Simulation summary

| Compound | Space group | measured | Functional | Remark | Maximum zone-center phonon frequency (no LO-TO splitting) [1/cm] |
|---|---|---|---|---|---|
| trigonal Cs₂HfF₆ | #164 | - | r2SCAN+D4 | without LO-TO splitting | 582 |
| cubic perovskite KCoF₃ | - | highest zone-centre phonon 423 cm⁻¹ (at room temperature, by infrared reflectivity, on a single crystal) | r2SCAN+D3 | without LO-TO splitting | 450 |
| skutterudite CoAs₃ | - | - | optB88-vdW | without LO-TO splitting | 302 |
| B2 CsI | - | highest zone-centre phonon 63.7 cm⁻¹ (give or take 1.7) | r2SCAN+D3 | without LO-TO splitting | 62 |
| wurtzite InN | #186 | InN (F-43m): highest zone-centre phonon 457 cm⁻¹ (film, Raman scattering) | optB86b-vdW | without LO-TO splitting | 552 |
| monazite-type LaVO₄ | - | highest zone-centre phonon 882 cm⁻¹ (single crystal, polarized Raman) | PBE+D3 | without LO-TO splitting | 875 |
| rock-salt CrN | - | CrN (Fm-3m): highest zone-centre phonon 403 cm⁻¹ (film, 300 K, far-infrared ellipsometry) | r2SCAN+rVV10 | without LO-TO splitting | 393 |
| kyawthuite (BiSbO₄) | - | highest zone-centre phonon 783 cm⁻¹ (powder, Raman) | BLYP | without LO-TO splitting | 678 |
| chalcopyrite AgGaS₂ | - | highest zone-centre phonon 368.3 cm⁻¹ (E(TO) mode) | PBE0 | without LO-TO splitting | 364 |
| zinc-blende GaAs | F-43m | highest zone-centre phonon 267.5 cm⁻¹ (zone-centre TO phonon) | HSE | without LO-TO splitting | 268 |
| orthorhombic SbSeI | #62 | SbSeI (Pnma): highest zone-centre phonon 206 cm⁻¹ (film, Raman scattering) | OFR2 | without LO-TO splitting | 214 |
| γ-CuI | #216 | highest zone-centre phonon 133 cm⁻¹ (single crystal, 80 K, Raman) | OFR2 | without LO-TO splitting | 142 |